* Sb2SSeTe (R3m), sheet, 3 layers: PBE+D3(BJ) (remark: doubtful) ionization potential (IP) 4.8 eV
* Ge4Te3S, 2D sheet: GGA-PBE ionization potential (IP) 4.3 eV
* trigonal ZrSiC2(11-20) (No. 156), t_film = 6.6 Å: HSE (remark: doubtful: the cells may differ in a second way, such as a distortion that only some of them made, so their differences needn't come from the stated change) ionization potential (IP) 4.0 eV
* A-type Y2O3(0001) (No. 164), t_film = 11.8 Å: GGA-PBE ionization potential (IP) 6.3 eV
* orthorhombic CrOCl (No. 59), 2D sheet, 2-layer: vdW-DF-C09 ionization potential (IP) 5.6 eV
* β-Sn3N4 (P63/m), (0001) surface, 5.2 Å film: HSEsol ionization potential (IP) 6.4 eV [measured: Sn3N4 (Fd-3m): ionisation energy 5.9 eV (film)]
* 2H-VTe2, 2D sheet, 4-layer: r²SCAN ionization potential (IP) 5.0 eV
* trigonal CuI (No. 156), 2D sheet, 1-layer slab: HSE ionization potential (IP) 5.6 eV [measured: CuI (F-43m): ionisation energy 6 eV (photoemission threshold)]